{"compound": "Sr3Al2O6", "space_group": "I4/mmm", "method": "PBE0", "mean atomic volume [Å3/atom]": 13}
{"compound": "hexagonal Sm₂PdP₂", "space_group": "#194", "method": "DFT-r2SCAN", "mean atomic volume [Å3/atom]": 22}
{"compound": "TaRh6In5", "space_group": "Cmmm", "method": "DFT-r2SCAN", "mean atomic volume [Å3/atom]": 16}
{"compound": "trigonal Mg₂Ga₂Se₅", "space_group": "#164", "method": "r²SCAN+rVV10", "mean atomic volume [Å3/atom]": 23}
{"compound": "TiSn2O6", "space_group": "P42/mnm", "method": "DFT-HSE06", "mean atomic volume [Å3/atom]": 11}
{"compound": "orthorhombic NaBa₂O", "space_group": "#67", "method": "r²SCAN+rVV10", "mean atomic volume [Å3/atom]": 44}
{"compound": "orthorhombic Sr₂PbO₄", "space_group": "#55", "method": "DFT-r2SCAN", "mean atomic volume [Å3/atom]": 16, "experimental value": "volume = 15.47 Å³/atom (diffraction)"}
{"compound": "trigonal Pr₂O₂Se", "space_group": "#164", "method": "DFT-r2SCAN", "mean atomic volume [Å3/atom]": 20, "experimental value": "volume = 19.57 Å³/atom (diffraction)"}